PET-OMAD-S (machine-learned potential) gives Al₃AsSb₂ (Imm2, #44) a volume of 27 A^3/atom.

PET-MAD-S 1.6 (machine-learned potential) predicts that SnSiO₄ (C222₁, #20) (+1% biaxial strain in the (001) plane) has a volume of 17 A^3/atom.

MACE-MPA-0+D3(BJ) (machine-learned potential) gives sodium cobalt oxide (NaCoO₂) (Pmmn, #59) a volume of 10 A^3/atom.

TPSS predicts that AlPtRuTi (P4mm, #99) has a volume of 14 A^3/atom.

In experiments on Ir2CuS4 (Fd-3m), the volume is 17.05 Å³/atom (295 K, diffraction). GGA-PBE predicts that thiospinel Ir₂CuS₄ has a volume of 17 A^3/atom.

PBE+D3(BJ) predicts that ReNbSe₂Te₂ (P3m1, #156) has a volume of 22 A^3/atom.

PBE+D3(BJ) predicts that In₂SbAsSeTe₅ (Pm, #6) (+1% biaxial strain in the (001) plane) has a volume of 29 A^3/atom.

GGA-PBEsol gives zinc tin antimonide (ZnSnSb₂) (I4̄2d, #122) a volume of 31 A^3/atom.

PET-OMAD-S (machine-learned potential) gives Ti5Te2Se2 (C2/m) a volume of 19 A^3/atom.

Stillinger-Weber (force field) predicts that Hg₂SeTe (P3m1, #156) has a volume of 31 A^3/atom.

AM05 predicts that InCuSiO₄ (I2₁2₁2₁, #24) (at 3 GPa) has a volume of 11 A^3/atom.

PET-OMat-S (machine-learned potential) gives Co₇Mo₃W₃ (R3m, #160) a volume of 13 A^3/atom.

GGA-PBEsol predicts that Mg₄N (Pm3̄m, #221) has a volume of 17 A^3/atom.

SevenNet-l3i5 (machine-learned potential) predicts that DyFeCo4 (P-6m2) has a volume of 14 A^3/atom.

GGA-PBE gives MoGeSi (Cmmm) (+1.2% uniaxial strain along [001]) a volume of 15 A^3/atom.

When SrTiO3 (Pm-3m) at ambient pressure is measured, the volume is 11.91 Å³/atom (diffraction). rigid-ion Morse (force field) gives cubic SrTiO3 (Pm-3m) (at 2 GPa) a volume of 12 A^3/atom.